* MgZr2O5 (Cmcm): HSE volume per atom 13.4 A^3/atom
* ordered Mg0.5Cd0.5Se (Pna21): r²SCAN+rVV10 volume per atom 27.1 A^3/atom
* VTcOF5·4H2O (P21): r²SCAN+U+rVV10 volume per atom 8.8 A^3/atom
* Fe4AlSi3 (P4/mmm): GGA-PBEsol volume per atom 10.4 A^3/atom
* Ti5P3 (P63/mcm): r²SCAN volume per atom 14.4 A^3/atom
* LiNd5S8 (I-4): HSE volume per atom 22.2 A^3/atom
* MgAlSi (Pnma): r²SCAN volume per atom 17.5 A^3/atom
* BaCoSi2 (Pmmn): r²SCAN volume per atom 20.2 A^3/atom
* La2BiTe (I41/amd): r²SCAN+rVV10 volume per atom 35.0 A^3/atom
* Sr8Cr7O28(SO4) (P1): r²SCAN volume per atom 14.2 A^3/atom
* HfBi (P4/nmm): r²SCAN+rVV10 volume per atom 26.1 A^3/atom
* Th3Pt3Sb4 (I-43d): r²SCAN volume per atom 24.5 A^3/atom
* TaNbC2 (R-3m): r²SCAN volume per atom 11.2 A^3/atom
* LiAg26F27 (Fm-3m): r²SCAN volume per atom 14.6 A^3/atom
* Tl2Ti4SbO4(PO4)5 (C2): HSE volume per atom 13.3 A^3/atom
* NaAsF6 (Fm-3m): r²SCAN+rVV10 volume per atom 15.7 A^3/atom
* NeY4Hf4N7 (R3m), no spin: r²SCAN volume per atom 13.5 A^3/atom
* TaMo7F48 (I4/m): r²SCAN volume per atom 16.2 A^3/atom
* V36CrRh17C18 (P-6m2): GGA-PBEsol volume per atom 11.1 A^3/atom
* Bi3InSi6O18 (P3): r²SCANh volume per atom 13.4 A^3/atom
* Cs2Au3Sn2 (P21/c): r²SCAN volume per atom 35.6 A^3/atom
* B19 MoRh: r²SCAN volume per atom 14.5 A^3/atom
* Li2CuAl (F-43m): r²SCAN volume per atom 13.6 A^3/atom
* Ag8BiGa7O16 (P1): r²SCANh volume per atom 14.0 A^3/atom
* RbTaO3 (Pm-3m): r²SCAN volume per atom 13.1 A^3/atom; vs measured: RbTaO3 (C2/m): volume = 16.53 Å³/atom (diffraction)
* Ti6AuSn (Pm-3): r²SCAN volume per atom 17.1 A^3/atom
* Zr8BN7 (Fm-3m), no spin: r²SCAN volume per atom 12.4 A^3/atom
* LaNiBN (P4/nmm): r²SCAN volume per atom 13.0 A^3/atom; vs measured: volume = 13.29 Å³/atom (diffraction)
* Mg2NbN3 (P21/c): r²SCAN volume per atom 10.5 A^3/atom
* TiIr2 (Cmmm): r²SCAN volume per atom 14.5 A^3/atom
* YZn5 (P6/mmm): r²SCAN volume per atom 16.6 A^3/atom; vs measured: volume = 17.00 Å³/atom (diffraction)
* K2ZnCl4 (Pnma): r²SCAN+rVV10 volume per atom 27.4 A^3/atom; vs measured: volume = 27.97 Å³/atom (diffraction)